First-principles data

crystal & symmetry & experimental value & theory & result \\
\hline
Zn5Se4S & R3m & ZnS0.2Se0.8 (P63mc): band gap = 2.84 eV (nanostructure, UV-vis absorption edge) & HSE06 & computed direct gap E$_g$^dir 2.46 eV; computed energy gap including spin-orbit interaction 2.32 eV \\
Al$_2$WO$_6$ & P-31m, no. 162 & - & HSE06 & computed direct gap E$_g$^dir 4.36 eV; computed energy gap including spin-orbit interaction 3.81 eV; ρ$_{calc}$ 6.67 g/cm3; decomposition energy ΔE$_d$ (compound minus competing phases) 71 meV per atom \\
LuAl(BO3)2 & R-3 & - & HSE06 & computed direct gap E$_g$^dir 7.89 eV; ρ$_{calc}$ 5.58 g/cm3; decomposition energy ΔE$_d$ (compound minus competing phases) 16 meV per atom \\
BiAuCl$_6$ & P-1, no. 2 & - & HSE06 & computed direct gap E$_g$^dir 2.77 eV; computed energy gap including spin-orbit interaction 2.73 eV \\
InI$_2$Br & P1, no. 1 & - & HSE06 & computed direct gap E$_g$^dir 2.74 eV; computed energy gap including spin-orbit interaction 2.29 eV \\
Rb2SiSb2 & Ibam & - & HSE06 & computed direct gap E$_g$^dir 1.40 eV; computed energy gap including spin-orbit interaction 1.18 eV \\
Ca$_2$PN$_3$ & Cmc2$_1$, no. 36 & - & HSE06 & computed direct gap E$_g$^dir 3.87 eV \\
Th(TeO$_3$)$_2$ & P2$_1$/c, no. 14 & - & HSE06 & computed direct gap E$_g$^dir 5.06 eV \\